Ge₅SiSn₂ (space group Cm, monoclinic) by PET-OMat-S (machine-learned potential) → volume 26 Å³/atom
Sr2Y2AgAuSe2Te4 (space group Amm2) by PBEsol → volume 27 Å³/atom
PdRh (space group R3̄m, rhombohedral) by rSCAN → volume 14 Å³/atom
hcp Cd by r²SCAN → volume 22 Å³/atom; vs expt.: volume 21.59 Å³/atom (diffraction)
MgSnTe₂ (space group P3m1, trigonal) by LDA → volume 32 Å³/atom
Ge₃Mg₄Sr (space group P4/mmm, tetragonal) by MS1 → volume 23 Å³/atom
AuPdZnZr (space group F4̄3m, cubic) by AM05 → volume 17 Å³/atom
IMgSbSe₂ (space group C2/m, monoclinic), -1.6% axial strain in the [100] direction by PBEsol → volume 27 Å³/atom